First-principles data

GaP:Zn,S ([Zn] = 10^17.5 cm⁻³, [S] = 10^17.3 cm⁻³) grown at 1000 °C with anion share 0 was studied in VASP (PBEsol), where its log10 hole carrier concentration (cm-3) equals 17.01, its base-10 logarithm of the compensating charge per cubic centimeter equals 17.3, its log10 of the solubility limit in cm⁻³ equals 19.87 and its supersaturation Δμ equals -0.766 eV.
CuGaO2:Mg ([Mg] = 10^20.45 cm⁻³, growth temperature 950 °C, anion share 0.66, Cu share 1) was studied in our DFT code (r2SCAN) (remark: a lower limit), where its log10 of the solubility limit in cm⁻³ equals 21.50.
Within B3LYP-D3(BJ), Me2Ge(NMe2)2 at 120 °C is found to have a transition-structure energy on the oxide substrate of -0.19 eV and a ΔE_rxn on oxide of -0.64 eV.
monoclinic V2O3(SeO4)2 in C2/c, No. 15 was studied in DFT-r2SCAN, where its E_f equals -1.43 eV/atom.
Within DFT-r2SCAN, tetragonal cerium osmium phosphide CeOs4P3 in P4/mmm, No. 123 (remark: the magnetic order is undecided) is found to have a site magnetic moment (max.) of 0.33 μB, a Js of 0.00 T, a Fermi-level spin polarization magnitude of 0.0 % and a magnetic energy difference ΔE = E_other − EFM (lowest-energy other order) of -1 meV per magnetic atom.
Within r2SCAN (on a learned potential's structures, which DFT didn't relax again where its forces were small, with any size correction from that potential's own relaxations), cubic calcium scandium selenide CaSc2Se4 in Fd-3m, No. 227 (ion: Ca, by: vacancy, directions: 3) is found to have an activation barrier for calcium vacancy migration in three dimensions of 0.97 eV.
Within r2SCAN+rVV10, tetragonal Ra3ScPo2S3 in P4/nmm, No. 129 is found to have a mean atomic volume of 35.2 Å^3/atom.
Within r2SCAN+rVV10, the (11-20) trigonal CaAlGeH surface in P3m1, No. 156 is found to have a specific surface energy of 1.10 J/m².
orthorhombic LiMgPd intermetallic in Amm2, No. 38 (no spin) was studied in DFT-r2SCAN, where its E_f equals -0.47 eV/atom.
cubic CsBaPt4 intermetallic in F-43m, No. 216 was studied in r2SCAN+rVV10, where its E_f equals -0.48 eV/atom.
Within DFT-PBEsol, (111)-oriented germanium with 66.7% Cl and 33.3% As surface coverage at +3% strain (remark: counted from the hydrogen-terminated face) is found to have a Δ(surface stress) of 0.405 N/m.
Within r2SCAN+D4, gamma-copper(I) bromide in F-43m, No. 216 is found to have a net magnetization of 0.00 Bohr magnetons per atom.
Within a learned potential, on slabs that it relaxed and DFT didn't, orthorhombic neodymium thulium sulfide NdTmS3 in Cmcm, No. 63 is found to have a ⟨γ⟩_Wulff (MLIP-relaxed slabs, not DFT-relaxed) of 0.83 J/m², a Wulff area fraction of the main facet family from slabs relaxed with a machine-learning potential but not with DFT of 36 %, a flatness of the equilibrium crystal shape from slabs relaxed with a machine-learning potential rather than DFT of 1.06, a Wulff shape elongation (MLIP-relaxed slabs, no DFT relaxation) of 1.13 and a Wulff shape sphericity (MLIP-relaxed slabs, no DFT relaxation) of 0.90.
Within r2SCAN+rVV10, trigonal sodium aluminum silicide NaAlSi3 in P3m1, No. 156 is found to have an E_f of 0.09 eV/atom.
Within VASP (PBEsol with hybrid band edges), lithium-doped ZnSe containing 11 mol% ZnTe, with a dopant concentration of 10^17.3 cm⁻³, grown at 800 °C and anion share 0.8 is found to have a log10 hole carrier concentration (cm-3) of 16.23, an acceptor ionisation energy of 0.0779 eV, a log10 of the solubility limit in cm⁻³ of 20.40 and a supersaturation Δμ of -0.587 eV.
Within DFT-PBE, NaW2P3 in P63/mmc is found to have a ρ_calc of 7.98 g cm⁻³, a decomposition energy (negative if stable) of -2 meV atom⁻¹, a cohesive energy of the solid of 5.14 eV/atom and a density of states at the Fermi level of 0.39 per eV per atom.
Within DFT-PBE, the (010) surface of LuSi in Cmcm is found to have a specific surface energy of 1.18 J/m².
monoclinic magnesium copper zinc germanide Mg2Cu2ZnGe in C2/m, No. 12 was studied in DFT-r2SCAN, where its net magnetization equals 0.00 Bohr magnetons per atom.
Interstitial H in LaIrSi3 in I4mm was studied in DFT-r2SCAN, where its H binding energy (one added atom) equals -0.48 eV, its excess volume of the cell with one added H atom over the pristine cell equals 4.2 Å^3 and its change in total magnetic moment of the cell on adding one H atom equals 0.00 μB.
the Ba defect in Ga20In16N36 (layer thickness 8 nm) was studied in VASP (PBE+U), where its defect level above the VBM equals 1.021 eV, its activation energy for electron capture equals 0.0597 eV and its log10 of the trap-assisted (SRH) recombination lifetime equals -9.36 s.
Ac2PtGe in Amm2 was studied in DFT-r2SCAN, where its ρ_calc equals 10.24 g cm⁻³, its decomposition energy (negative if stable) equals 58 meV atom⁻¹, its cohesive energy of the solid equals 5.17 eV/atom and its density of states at the Fermi level equals 0.39 per eV per atom.
LiCrGeO4 in Pmc21 was studied in r2SCAN+U, where its mean atomic volume equals 9.5 Å^3/atom.
In the lab, YOF (R-3m) shows a volume of 13.10 Å³/atom (diffraction). rhombohedral YOF (yttrium oxyfluoride) in R-3m, No. 166 was studied in r2SCAN+rVV10, where its mean atomic volume equals 14.2 Å^3/atom.
the (10-12) hexagonal calcium copper silicide CaCuSi surface in P63/mmc, No. 194 was studied in DFT-r2SCAN, where its specific surface energy equals 0.98 J/m².
GaP with 24% GaAs, doped with 10^19 cm⁻³ Zn, grown at 1000 °C with anion share 0.8 was studied in HSE (33% exact exchange) defect energies in mass action, where its log10 hole carrier concentration (cm-3) equals 18.98, its log10 of the solubility limit in cm⁻³ equals 19.48 and its supersaturation Δμ equals -0.237 eV.
hexagonal calcium cadmium silicide CaCdSi in P63/mmc, No. 194 was studied in DFT-r2SCAN, where its calculated band gap Eg equals 0.00 eV.
Within DFT-r2SCAN, the (321) cubic Mg4P6N12S surface in I-43m, No. 217 (remark: may be polar) is found to have a specific surface energy of 2.30 J/m².
Within VASP (PBE), 2H-BP (thickness 5 µm, doping 1E17 cm⁻³) is found to have a breakdown voltage of 57.9 V, a maximum field strength at breakdown of 1.53 MV/cm, a field at which the electron ionization coefficient α equals 10⁴ cm⁻¹ of 1.13 MV/cm and a drift velocity of electrons at the breakdown electric field of 1.00 10⁷ cm/s.
Within DFT-r2SCAN, monoclinic scandium rhodium vanadium oxide ScRhV2O8 in C2/m, No. 12 is found to have a mean atomic volume of 12.4 Å^3/atom.
When AuCd (phase not stated) is measured, the formation enthalpy is -0.201 eV/atom (298.15 K). B19 AuCd in Pmma was studied in DFT-r2SCAN, where its E_f equals -0.21 eV/atom.
CaSiN2 in P212121 was studied in DFT-r2SCAN, where its net magnetization equals 0.00 Bohr magnetons per atom.
Within rev-vdW-DF2, rhombohedral Na2TeBr6 in R-3, No. 148 is found to have a net magnetization of 0.00 Bohr magnetons per atom.